DFT results

## Sc2MgSi2 (P4/mbm), on the lattice of Sc2AlSi2
HSE06 results
calculated energy band gap: 0.0 eV

## Ir2Ti2Ca (I4/mmm), P = 2.5 GPa
rMS-RPBEl results
calculated energy band gap: 0.0 eV

## Pt2Nb (Immm), +2% [010] uniaxial strain
HSE06 results
calculated energy band gap: 0.0 eV

## Mg5S4Te (I-4m2), +2% biaxial strain in the (001) plane
r2SCAN results
calculated energy band gap: 2.4 eV

## ScYSrTe4 (P2/m), +1.6% isotropic strain within the (001) plane
GW (G0W0@r2SCAN) results
calculated energy band gap: 1.8 eV

## AlBN2 (R3m), P = 4.5 GPa
LDA results
calculated energy band gap: 3.2 eV

## MgCaO2 (Pmmn)
LDA results
calculated energy band gap: 4.4 eV

## NiPt7 (Fm-3m), +1% isotropic strain within the (001) plane
LDA results
calculated energy band gap: 0.0 eV

## PbInS3 (P-31m)
r2SCAN+rVV10 results
remark: doubtful: the gap is so narrow that the bands may be crossed or inverted
calculated energy band gap: 0.0 eV

## ordered Sn0.5Si3.5Ge3C (Imm2)
r2SCAN results
calculated energy band gap: 0.0 eV

## MoVF6 (R-3), under uniaxial strain of +2.25% in the [11-20] direction, other dimensions fixed
HSE06 results
calculated energy band gap: 2.5 eV

## LuOBr (P4/nmm)
DSH results
calculated energy band gap: 6.6 eV

## ordered In0.25Al0.75P (P3m1)
SG4 results
calculated energy band gap: 1.3 eV

## NbYO4 (I41/amd), applied [100]–[001] shear of +4.5%
HSE06 results
calculated energy band gap: 5.6 eV
measured: unstrained NbYO4 (monoclinic fergusonite, C2/c): band gap = 4.56 eV (powder, 300 K, diffuse reflectance)

## CrTa5 (C2/m)
HSEsol results
calculated energy band gap: 0.0 eV

## NaAg2TlCl6 (R3)
HSE06 results
calculated energy band gap: 2.3 eV

## ordered Sr0.25Ca0.75NiC (I-42m)
revTPSS results
calculated energy band gap: 0.0 eV

## L12 Pt3Zr, -1.5% isotropic strain within the (001) plane
MS-B86bl results
calculated energy band gap: 0.0 eV

## BeHgZn2Te4 (I-4)
mTASK results
calculated energy band gap: 2.0 eV

## PbO (Pnma), -3% isotropic strain within the (100) plane
HSE06 results
calculated energy band gap: 2.4 eV
measured: unstrained PbO (α-PbO litharge, tetragonal, P4/nmm): band gap = 1.92 eV

## NaICl2 (C2/c), (001) biaxial strain, ε∥ = +2%, ε⊥ = 0
PBE0 results
calculated energy band gap: 3.4 eV

## Pt4Ni3Al (I4/mmm)
HSEsol results
calculated energy band gap: 0.0 eV

## Mg6SSe2Te3 (Pm), +1.2% isotropic strain within the (100) plane
PBE0 results
calculated energy band gap: 3.5 eV

## ordered Sr0.5Ca0.5O2 (C2)
vdW-DF2 results
calculated energy band gap: 2.5 eV